Calculations on CRu4Si3 (R3, no. 146) with RPBE yield an enthalpy of formation of -0.18 eV atom⁻¹.
Calculations on Co3Ni2Ru (P-3m1, no. 164) with SevenNet-l3i5 (machine-learned potential) yield a C44 of 63.87 GPa, a polycrystalline Poisson's ratio ν (Hill average) of 0.352, a polycrystalline P-wave velocity of 5.968 km s⁻¹, a S-wave velocity of the polycrystalline material of 2.849 km s⁻¹ and a Debye temperature (elastic) of 423.2 K.
With PBE, we obtain for Mg3SSeTe (P3m1) a Debye temperature (elastic) of 248.2 K.
With LDA, we obtain for ordered NiGe0.25Si0.75 (Pm, no. 6) a DOS near E_F (about ±0.2 eV) of 0.298 states/eV per atom.
Calculations on Fe3Ge4O12Sr (C2, no. 5) with PBE+U yield a mean atomic volume of 12.9 A^3/atom.
Calculations on Hf2N3V (P-3m1, no. 164) (-2.4% isotropic strain within the (11-20) plane) with LAK yield a calculated bandgap of 0.00 eV.
Calculations on CaIPSr (Pmm2, no. 25) (3 GPa) with PBEsol yield a mean atomic volume of 37.1 A^3/atom.
With PBEsol, we obtain for MnCo3 (Pm-3m) (on the lattice of TiCo3) a magnetic moment of 1.67 Bohr magnetons per atom. Measurements on unstrained Co0.75Mn0.25 (alloy, Fm-3m) find a saturation moment per atom of 0.5 μB (magnetisation).
With PBE, we obtain for Ge2PbV (P3m1, no. 156) (remark: doubtful) a calculated bandgap of 0.00 eV.
Calculations on rhombohedral bismuth (R-3m, no. 166) with PBEsol yield a cell length a of 4.530 Å, a lattice parameter c of 11.63 Å, a density of 10.07 g/cm3 and a mean nearest-neighbour (NN) spacing of 3.082 Å. In experiments on it, a = 4.55, c = 11.86 Å (trigonal) and the density is 9.8 g/cm³ (native bismuth).
With MACE-MPA-0 (machine-learned potential), we obtain for Co4NiSi10 (R-3m, no. 166) a mean atomic volume of 13.0 A^3/atom.
Calculations on IrNiSi4 (R-3m, no. 166) with MACE-MPA-0 (machine-learned potential) yield a C44 of 38.98 GPa.